{"compound": "MgZr3N", "space_group": "Pmmm", "system": "-3.6% biaxial strain in the (100) plane", "method": "DFT-r2SCAN", "remark": "without LO-TO splitting", "highest phonon wavenumber at q = 0 (without LO–TO splitting) [cm^-1]": 662}
{"compound": "Ge₂Si", "space_group": "No. 225", "method": "rev-vdW-DF2", "remark": "without LO-TO splitting", "highest phonon wavenumber at q = 0 (without LO–TO splitting) [cm^-1]": 198}
{"compound": "CdI2-type PdTe₂", "system": "uniaxial strain ∥ [0001]: -2.25%", "method": "DFT-r2SCAN", "remark": "without LO-TO splitting", "highest phonon wavenumber at q = 0 (without LO–TO splitting) [cm^-1]": 178}
{"compound": "Mg₂Pd₃Sb", "space_group": "No. 164", "system": "(0001) biaxial strain, ε = -2.4%", "method": "DFT-PBEsol", "remark": "without LO-TO splitting", "highest phonon wavenumber at q = 0 (without LO–TO splitting) [cm^-1]": 285}
{"compound": "V3C4", "space_group": "Immm", "method": "DFT-HSE06", "remark": "without LO-TO splitting", "highest phonon wavenumber at q = 0 (without LO–TO splitting) [cm^-1]": 1060}
{"compound": "NbW₃", "space_group": "No. 71", "method": "SevenNet-0 (machine-learned potential)", "remark": "without LO-TO splitting", "highest phonon wavenumber at q = 0 (without LO–TO splitting) [cm^-1]": 186}
{"compound": "NiSi", "space_group": "Pmmn", "system": "+2.25% shear strain between [001] and [010]", "method": "DFT-HSE06", "remark": "without LO-TO splitting", "highest phonon wavenumber at q = 0 (without LO–TO splitting) [cm^-1]": 420, "lab value": "NiSi (Pnma): highest zone-centre phonon 398 cm⁻¹ (film, Raman scattering at room temperature)"}
{"compound": "SnPbGe₃Si₃", "space_group": "No. 6", "system": "(001) biaxial strain, ε = +1.6%", "method": "GAM", "remark": "without LO-TO splitting", "highest phonon wavenumber at q = 0 (without LO–TO splitting) [cm^-1]": 336}
{"compound": "YTi5Al4", "space_group": "P4/mmm", "method": "PET-OMat-S (machine-learned potential)", "remark": "without LO-TO splitting", "highest phonon wavenumber at q = 0 (without LO–TO splitting) [cm^-1]": 307}
{"compound": "Sr4PbTe5", "space_group": "I4/mmm", "method": "DFT-r2SCAN", "remark": "without LO-TO splitting", "highest phonon wavenumber at q = 0 (without LO–TO splitting) [cm^-1]": 137}
{"compound": "ScHBrI", "space_group": "No. 160", "method": "rVV10", "remark": "without LO-TO splitting", "highest phonon wavenumber at q = 0 (without LO–TO splitting) [cm^-1]": 892}
{"compound": "CdZn₄S₂Te₃", "space_group": "No. 160", "system": "(101̄0) biaxial strain, ε = -1.6%", "method": "DFT-HSE06", "remark": "without LO-TO splitting", "highest phonon wavenumber at q = 0 (without LO–TO splitting) [cm^-1]": 330}